Calculated properties

formula  symmetry  method  result  observed
MgHf4Nb6Pb4C8  P2/m, no. 10  DFT (r2SCAN)  bulk elastic modulus 129 GPa  -
CePt4In  F-43m, no. 216  DFT (r2SCAN)  mass per unit volume 15.53 g cm⁻³; cohesive energy 5.72 eV atom⁻¹; total DOS at the Fermi energy 0.75 per eV per atom  -
FePd  P4/mmm  DFT (r2SCAN)  enthalpy of formation -0.09 eV atom⁻¹  -
La3BiO6  R-3  DFT (r2SCAN)  elastic shear modulus 41 GPa; E 110 GPa  -
In2Se3  Fddd, no. 70  r²SCAN+rVV10  mass per unit volume 5.99 g cm⁻³; energy above the lowest-energy combination of other phases 20 meV atom⁻¹; cohesive energy 3.33 eV atom⁻¹  In2Se3 (hexagonal): density 5.8 g/cm³ (298 K); In2Se3 (phase not stated): cohesive energy 3.05 eV per atom (heats of formation)
AgAu2ScGa2O6  C2/m, no. 12  hybrid DFT (HSE06)  computed VBM–CBM gap 1.98 eV  -
Cu2HgSiO4  I-42m, no. 121  r²SCAN+rVV10  mass per unit volume 7.34 g cm⁻³; energy above the lowest-energy combination of other phases 247 meV atom⁻¹; cohesive energy 4.45 eV atom⁻¹; total DOS at the Fermi energy 0.62 per eV per atom  -
CaHgC4  Fmmm, no. 69  r²SCAN+rVV10  mass per unit volume 5.66 g cm⁻³; energy above the lowest-energy combination of other phases 17 meV atom⁻¹; cohesive energy 5.82 eV atom⁻¹; total DOS at the Fermi energy 0.23 per eV per atom  -
CsNaSiAs2  Fddd  DFT (r2SCAN)  net magnetic moment μ 0.00 μB per atom  -
Hf6IrGa2  Cmcm, no. 63  DFT (r2SCAN)  net magnetic moment μ 0.00 μB per atom  -
karrooite (MgTi2O5)  Cmcm  hybrid DFT (HSE06)  cell volume per atom 11.3 Å³/atom  volume 11.37 Å³/atom (diffraction)
ThMn12-type YFe12  I4/mmm, no. 139  DFT (r2SCAN)  equilibrium crystal shape (ECS) elongation 1; flatness of the Wulff polyhedron 1.03; Wulff area ratio A_{hkl}/A_total for the dominant form 21 %; ⟨γ⟩_Wulff 2.10 J/m^2; energy of formation of a 5 nm nanocrystal 0.238 eV atom⁻¹; sphericity of the equilibrium crystal shape 0.98  -
Ti7WN8  Fm-3m, no. 225  DFT (r2SCAN)  enthalpy of formation -1.71 eV atom⁻¹  -
La2SiO  R-3m, no. 166  DFT (r2SCAN)  mass per unit volume 5.80 g cm⁻³; energy above the lowest-energy combination of other phases 262 meV atom⁻¹; cohesive energy 5.56 eV atom⁻¹; total DOS at the Fermi energy 0.59 per eV per atom  -
ZrSnS3  R-3  DFT (r2SCAN)  ε∞ (r2SCAN) 12.19  -
AgAlSi2As4  I-4  hybrid DFT (HSE06)  cell volume per atom 22.3 Å³/atom  -
HfPbBi  Fddd, no. 70  DFT (r2SCAN)  mass per unit volume 12.39 g cm⁻³; energy above the lowest-energy combination of other phases 69 meV atom⁻¹; cohesive energy 3.92 eV atom⁻¹; total DOS at the Fermi energy 0.47 per eV per atom  -
Ba7Ti32TeO72  Amm2  DFT (r2SCAN)  net magnetic moment μ 0.00 μB per atom  -
CsPt5SbTe2  Cmmm  DFT (r2SCAN)  net magnetic moment μ 0.00 μB per atom  -
PmI3  P63/mmc, no. 194  r²SCAN+D4  cell volume per atom 51.6 Å³/atom  -
Cs2Ba5Nb6O21  R-3m  DFT (r2SCAN)  bulk elastic modulus 80 GPa  -
BePdI4(110)  Ibam, no. 72  DFT (r2SCAN)  E_surf 0.02 J/m^2  -
WFeAl2Si2  Pmma  DFT (r2SCAN)  cell volume per atom 13.1 Å³/atom  -
Mo2AlB2  P4/mbm  DFT (r2SCAN)  cell volume per atom 10.8 Å³/atom  -